{"formula": "IrPt4", "sg": "R-3m", "xc": "r²SCAN", "formation energy from the elements [eV/atom]": 0.03}
{"formula": "hexagonal Y₂O₃", "sg": "#164", "xc": "G0W0 with spin-orbit coupling", "theoretical energy gap [eV]": 6.33, "expt.": "Y2O3 (Ia-3): optical gap 5.61 eV (polycrystal, Tauc analysis of the UV absorption edge)"}
{"formula": "BeS", "sg": "#9", "xc": "HSE", "theoretical energy gap [eV]": 3.35, "expt.": "BeS (F-43m): band gap 5.5 eV"}
{"formula": "Ni₄Al₃Ge", "sg": "#229", "case": "(321) facet, NM calculation", "xc": "r²SCAN", "γ_surf [J/m²]": 1.61}
{"formula": "SrRh₂O₄", "sg": "#62", "xc": "r²SCAN", "modulus of rigidity (G) [GPa]": 87, "elastic modulus (E) [GPa]": 227}
{"formula": "Cu₇GaAl₆O₁₄", "sg": "#176", "xc": "HSE", "theoretical energy gap [eV]": 3.35}
{"formula": "Zr₃W₂Si₃C", "sg": "#193", "case": "(10-10) facet", "xc": "r²SCAN", "γ_surf [J/m²]": 2.01}
{"formula": "P₂₀S₃", "sg": "#7", "xc": "r2SCAN+rVV10", "compression modulus [GPa]": 30}
{"formula": "Cs₃BiO", "sg": "#8", "case": "(010) facet", "xc": "r2SCAN+rVV10", "remark": "perhaps lowered by a distortion", "γ_surf [J/m²]": 0.29}
{"formula": "Li₄Cd₂As₂S", "sg": "#164", "case": "neutral S vacancy (V_S)", "xc": "r2SCAN+rVV10", "total magnetic moment change ΔM upon vacancy formation [Bohr magnetons]": 0.00}
{"formula": "La₂Sn", "sg": "#139", "xc": "r2SCAN+rVV10", "magnetization M [μB per atom]": 0.00}
{"formula": "Sr₃₉LaCu₁₅HgO₆₄", "sg": "#8", "xc": "r2SCAN+U", "magnetization M [μB per atom]": 0.00}